rVV10 predicts that Ga₂SeS in #160 (remark: without LO-TO splitting) has a highest phonon wavenumber at q = 0 (without LO–TO splitting) of 324 cm-1. As measured, GaSe0.5S0.5 (alloy, layered hexagonal, P63/mmc) has a highest zone-centre phonon of 340 cm⁻¹ (Raman spectroscopy).
optB86b-vdW gives Ni3In2Ge in P6/mmm an average DOS within approximately ±0.2 eV of the Fermi level of 0.560 states/eV per atom.